Simulation summary

calcium orthostannate in Pbam, (010) slab, 14.5 Å film by PW91 => electron affinity 2.4 eV
manganese(II) selenide in Fm-3m, (001) slab, 7.7 Å film by PBE => net magnetic moment 2.2 μB/atom
corundum-type titanium sesquioxide in R-3c, (10-11) slab, 8.3 Å film by PBE => work function 3.4 eV; vs measured: Ti2O3 (R-3c): work function 3.9 eV (single crystal, (10-12) face, UHV cleaved)
γ-lithium aluminum oxide, neutral interstitial O, 32-atom cell, from the pure elements by MACE-MPA-0 (machine-learned potential) => formation energy 1.4 eV
ordered Cd0.5Zn0.5Se in R3m by PBEsol => calculated band gap 0.6 eV; vs measured: Cd0.5Zn0.5Se (alloy, F-43m): band gap 2.1 eV (experimental value quoted from Adachi's 2009 compilation)
BiSbSeTe2 in Cm, neutral Sb-on-Se antisite (6-fold site), 30-atom cell, from the pure elements by PBE+D3(BJ) => formation energy 1.2 eV
Sn2SSe in R-3m, (11-20) surface, 6.2 Å film by PBEsol => work function 4.2 eV
hexagonal zinc telluride in P63mc, (10-10) slab, 11.1 Å film by HSE06@PBE => calculated band gap 2.6 eV; vs measured: ZnTe (P63mc): band gap 2.3 eV (nanostructure, micro-photoluminescence of single nanowires at room temperature)
SnGeSb2Te5 in Cm by MACE-MPA-0 (machine-learned potential) => formation energy -0.1 eV/atom
molybdenum phosphide in P-6m2, (11-20) slab, 8.0 Å film by PBEsol => surface energy 2.8 J/m2
Sc3AlN4 in C2/m, neutral Sc vacancy (site 1 of 2), 32-atom cell, from the pure elements by r2SCAN (remark: doubtful: it includes the strain energy of another functional's geometry) => formation energy 9.6 eV
Ge11Si in P1, Al substituting for Ge (site 3 of 11), 1 in 22 by PBEsol => calculated gap between filled and empty levels 0.000 eV